{"compound": "SmBi3O6", "space_group": "R3", "system": "(01-12) surface", "method": "r²SCAN", "surface energy [J/m²]": 0.42}
{"compound": "Nb36Ga17GeC18", "space_group": "P-6m2", "method": "r²SCAN", "net magnetic moment [μB per atom]": 0.00}
{"compound": "LaPdSb2", "space_group": "P4/nmm", "method": "r²SCAN", "bulk modulus [GPa]": 68}
{"compound": "HfNb2Re", "space_group": "Fm-3m", "system": "(210) surface", "method": "r²SCAN", "surface energy [J/m²]": 2.49}
{"compound": "CuMg17Zn9O27", "space_group": "Cm", "method": "r²SCAN", "remark": "the magnetic order is undecided", "largest atomic moment [μB]": 0.67, "magnetisation [T]": 0.02, "lead of parallel spins over the best other order [meV per magnetic atom]": 0.0}
{"compound": "BaCdAsF", "space_group": "P4/nmm", "method": "r²SCAN+rVV10", "calculated band gap [eV]": 1.29}
{"compound": "antiperovskite Dy3InN", "method": "r²SCAN", "density [g/cm³]": 9.30, "energy above competing phases [meV/atom]": -107, "states at Fermi level [per eV per atom]": 0.36}
{"compound": "Ni7RhO16", "space_group": "P-3m1", "method": "r²SCAN+U+rVV10", "density [g/cm³]": 5.43, "energy above competing phases [meV/atom]": 185, "states at Fermi level [per eV per atom]": 0.13}
{"compound": "La2NiGa", "space_group": "P2_1/m", "system": "Ar interstitial defect", "method": "r²SCAN", "binding energy of one added Ar atom [eV]": -2.96, "volume that one added Ar atom takes up [Å³]": 30.1, "change of the cell's net moment with one Ar atom added [μB]": 0.00}
{"compound": "Li3Ni4SbO8", "space_group": "C2/m", "method": "PBE0", "band gap by PBE0 [eV]": 4.03}
{"compound": "Li2Sn2Se3", "space_group": "C2/m", "system": "H interstitial defect", "method": "the study of a defect (r²SCAN, against HSE06's band edges)", "defect's formation energy in mid-gap, under the growth that favours it [eV]": 1.59}
{"compound": "barium ditelluride", "space_group": "I4/mcm", "method": "optB88-vdW", "calculated band gap [eV]": 0.43}
{"compound": "FeCoPt2", "space_group": "P4/mmm", "system": "neutral Co vacancy, Co-rich", "method": "r²SCAN", "formation energy [eV]": 1.36}
{"compound": "monoclinic wolframite scandium orthoniobate", "method": "HSE", "calculated least direct gap [eV]": 5.17, "expt.": "band gap = 4.8 eV (monoclinic wolframite-type, powder, UV-vis diffuse reflectance)"}
{"compound": "Bi3TeO7", "space_group": "C222_1", "method": "r²SCAN", "net magnetic moment [μB per atom]": 0.00}
{"compound": "Ag2GaBSe4", "space_group": "I-4", "system": "neutral Ag vacancy", "method": "r²SCAN+rVV10", "change of the net moment by a vacancy [μB]": 0.00}
{"compound": "ZrSn2O6", "space_group": "P-31m", "method": "HSE", "calculated least direct gap [eV]": 5.12, "calculated band gap with spin-orbit coupling [eV]": 5.12, "density [g/cm³]": 6.46, "energy above competing phases [meV/atom]": 100}
{"compound": "Ni3Si4", "space_group": "C2/m", "method": "RPBE", "adsorption energy of H by RPBE [eV]": -0.20, "adsorption energy of H less that of S by RPBE [eV]": 0.63}
{"compound": "MnGa26N27", "space_group": "Fm-3m", "method": "r²SCANh", "volume [Å³ per atom]": 9.3}
{"compound": "Ga4SnSb2Te", "space_group": "I-42m", "method": "r²SCAN+rVV10", "shear modulus [GPa]": 31, "Young's modulus [GPa]": 76}
{"compound": "V4Ga2N", "space_group": "I4_1/amd", "system": "(100) slab", "method": "r²SCAN+rVV10", "work function [eV]": 4.35}
{"compound": "Bi(NS2)8(AsF6)7F6", "space_group": "C2/m", "method": "rev-vdW-DF2", "formation energy [eV per atom]": -1.43}
{"compound": "Ca2YSe3", "space_group": "P-3m1", "method": "r²SCAN+rVV10", "shear modulus [GPa]": 42, "Young's modulus [GPa]": 103}
{"compound": "Sr2Ge2Se5", "space_group": "P2_1/c", "method": "r²SCAN", "shear modulus [GPa]": 19, "Young's modulus [GPa]": 47}